GGA-PBEsol predicts that α-MgH2 (P42/mnm) (at 3 GPa) has a mean atomic volume of 9.5 Å^3/atom. In the lab, MgH2 (P42/mnm) at ambient pressure shows a volume of 10.27 Å³/atom (diffraction).